Zr8Si7O28(SeO4) (I-4), no spin; PBE0; calculated band-gap energy 3.8 eV
rhombohedral IrSi64 (R-3m, #166), interstitial He (He_i); DFT-r2SCAN; interstitial helium binding energy -1.02 eV; ΔV on adding one He atom 3.4 Å3; change in the cell's net magnetic moment due to a single helium interstitial 0.00 μB
1T-tantalum disulfide (P-3m1, #164); DFT-r2SCAN; formation energy -1.2 eV per atom [experimental value: TaS2 (phase not stated): formation enthalpy = -354 kJ/mol (298.15 K)]
rhombohedral Ti5In2N3 (R-3m, #166), (01-12) surface; the study of adsorption in HSE06 (starting from r²SCAN's structures); hydrogen adsorption energy calculated with the HSE06 hybrid functional -0.61 eV; nitrogen adsorption energy calculated with the HSE06 hybrid functional -1.28 eV; HSE06 adsorption energy of H relative to that of N 0.66 eV
hexagonal Ga3Zr5C (P6_3/mcm, #193), (11-22) surface; DFT-r2SCAN; work function φ 3.6 eV
hexagonal InCuSm (P-62m, #189); DFT-r2SCAN; formation energy -0.5 eV per atom
monoclinic Zr5ScN4 (C2/m, #12), (100) surface; DFT-PBEsol; surface energy γ 1.6 J/m2
rhombohedral Mn3Ti2Ge (R-3m, #166); DFT-r2SCAN; calculated density 6.47 g/cm³; formation energy with respect to competing phases 79 meV atom⁻¹; atomisation energy per atom 4.09 eV per atom; N(E_F) 0.63 per eV per atom
Mn2RhTe6 (C2/m); r²SCAN+rVV10 (remark: the magnetic order is undecided); max. atomic moment 3.62 μB; net magnetization 0.00 T; absolute DOS spin polarization at E_F 0.00 %; FM stabilisation energy against the most favourable competing order -2 meV per magnetic atom
orthorhombic AlPd4Sb (Pnma, #62), (102) surface; DFT-r2SCAN; surface energy γ 1.3 J/m2
W31Rh (Fm-3m); DFT-r2SCAN; mean atomic volume 16 Å³/atom
chalcopyrite MgSiAs2 (I-42d); DFT-HSE06; calculated band-gap energy 1.8 eV [experimental value: band gap = 1.83 eV]